* trigonal Al2In4As3Sb3 [P3m1, no. 156]: PET-OMat-S (machine-learned potential) B_0 45 GPa
* L12 FeNi3, biaxial ε_∥ = +2%, (001) plane: MACE-MPA-0 (machine-learned potential) average volume per atom 11.4 Å³ per atom; vs measured: unstrained FeNi3 (Pm-3m): volume = 11.14 Å³/atom (diffraction)